Simulation summary

With PBE+U, we obtain for strontium vanadium iron oxide (Sr4V2Fe7O17) in C2 an E_f of -2.23 eV atom⁻¹. Calculations on cadmium tungsten molybdenum oxide (Cd2WMoO8) in P2 (-2.4% uniaxial deformation along [001]) with GGA-PBEsol yield a maximum distance from Mo to its first-shell neighbors of 1.895 Å and an average transverse strain of 0.920 %. With GFN1-xTB (tight binding), we obtain for gallium aluminum arsenide (GaAlAs2) in Cm (+1.5% uniaxial deformation along [100]) an average volume per atom of 23.0 Å^3/atom. Calculations on Si5GeSb8 in Pm with GGA-PBEsol yield a minimum first-shell distance around Sb of 2.598 Å and a maximum distance from Sb to its first-shell neighbors of 2.733 Å. With LAK, we obtain for hafnium tantalum niobium carbide (HfTaNbC3) in P-3m1 (ordered, space group P-3m1, 33% unlike pairs) (remark: doubtful: it includes the strain energy of another functional's geometry) an E_f of -0.78 eV atom⁻¹. With r²SCAN, we obtain for the Mo-Co compound Mo2Co in Fm-3m (remark: not the ground state) a density of electronic states g(E) within roughly 0.2 eV on either side of the Fermi level of 0.967 states/eV per atom, a Fermi velocity averaged over the Fermi surface of 4.229 10⁵ m/s and a spin polarization ratio near the Fermi energy of -13.15 %. Calculations on HfSnGe2O8 in Cmm2 (biaxial ε∥ = +2.25%, (001) plane) with HSE06@PBE yield a computed minimum direct band gap of 3.361 eV. Calculations on lanthanum lutetium oxide (LaLuO3) in P3m1 (biaxial ε∥ = -1.6%, (0001) plane) with HSE yield a computed bandgap of 5.71 eV. As measured, unstrained LaLuO3 (perovskite, Pnma) has an optical gap of 5.6 eV. Calculations on scandium indium nitride (Sc4InN5) in C2/m (-1.5% uniaxial deformation along [010]) with PET-MAD-S 1.6 (machine-learned potential) yield a strain-induced change in total energy of 3.059 meV/atom and a uniaxial stress σ (positive in tension) of -5.697 GPa. Calculations on barium zirconium titanium oxide (Ba2ZrTiO6) in I4mm (keeping the Pb2ZrTiO6 lattice) with GGA-PBE (remark: without LO-TO splitting) yield a highest-frequency Γ mode without LO–TO splitting of 779 cm-1. Calculations on Cs2RbAsBr6 in Fm-3m (biaxial ε∥ = +1.5%, (001) plane) with r²SCAN yield a hole effective mass (harmonic mean over directions) of 1.256 m_e, a strain-induced change in total energy of 1.972 meV/atom and a direction-averaged in-plane stress σip (positive for tension) of 0.559 GPa. Calculations on TaW3C2 in P63/mmc with GGA-PBEsol yield a density of electronic states g(E) within roughly 0.4 eV on either side of the Fermi level of 0.663 states/eV per atom. With WC, we obtain for the Nb-W-Ir compound NbWIr6 in P-6m2 a density of electronic states g(E) within roughly 0.2 eV on either side of the Fermi level of 0.446 states/eV per atom. With revPBE, we obtain for face-centered cubic titanium a C44 of 60.26 GPa, a Poisson's ratio (Voigt–Reuss–Hill average) of 0.343, a polycrystalline longitudinal sound velocity of 5.858 km/s, an aggregate shear-wave velocity VS of 2.862 km/s and an elastic-constant Debye temperature TD of 367.4 K. When Ti (P63/mmc) is measured, the longitudinal speed of sound is 6.07 km/s (polycrystal, 295 K) and the transverse speed of sound is 3.1 km/s. When Ti (α hcp, P63/mmc) is measured, the Poisson's ratio is 0.32. When Ti (α, A3, P63/mmc) is measured, the Debye temperature is 415 K. With GFN1-xTB (tight binding), we obtain for 2H-tungsten diselenide (under 1.5 GPa) a computed minimum direct band gap of 2.017 eV. Experiment gives WSe2 (P63/mmc) at ambient pressure a smallest direct gap of 1.62 eV (spectroscopic ellipsometry). With GGA-PBEsol, we obtain for magnesium zinc oxide (Mg5ZnO6) in Cm an effective mass of electrons of 0.32 m_e. Calculations on yttrium manganese tantalum germanide (YMn3Ta3Ge6) in P6mm with AM05 (remark: doubtful: it includes the strain energy of another functional's geometry) yield an E_f of -0.31 eV atom⁻¹. With GGA-PBEsol, we obtain for strontium gallium tantalate (Sr2GaTaO6) in I4/m (uniaxial ε_[001] = -3%, ε⊥ = 0) a mean nearest-neighbour distance of 2.072 Å, a minimum first-shell distance around O of 1.903 Å and a maximum distance from O to its first-shell neighbors of 1.979 Å. Calculations on α-cristobalite silica in P41212 with CHGNet 0.3.0 (machine-learned potential) yield an average volume per atom of 15.5 Å^3/atom. Experiment gives it a volume of 14.11 Å³/atom (10 K, diffraction). Calculations on a nanosheet of carbon (C) (uniaxial ΔL/L0 = -1% along the in-plane direction orthogonal to a shortest lattice vector) with GGA-PBEsol yield a vertical distance between the top and bottom atoms of 0.000 Å. With LAK, we obtain for TiTaSi4 in P21/m a density of electronic states g(E) within roughly 0.4 eV on either side of the Fermi level of 0.359 states/eV per atom. Calculations on Si3Ge5 in P-43m (biaxial ε∥ = +1%, (001) plane) with GLLB-SC yield a computed minimum direct band gap of 0.619 eV. Calculations on Fe3TlTe3 in P63/m with r²SCAN yield a net magnetization of 0.96 μB/atom. With GGA-PBE, we obtain for half-Heusler MnPtSn in F-43m a density of electronic states g(E) within roughly 0.2 eV on either side of the Fermi level of 0.645 states/eV per atom, a Fermi velocity averaged over the Fermi surface of 5.168 10⁵ m/s, a spin polarization ratio near the Fermi energy of -25.30 % and a largest on-site spin moment of 3.733 μB. When it is measured, the ordered moment is 3.52 μB (cubic half-Heusler, for Mn, 2 K, powder neutron diffraction).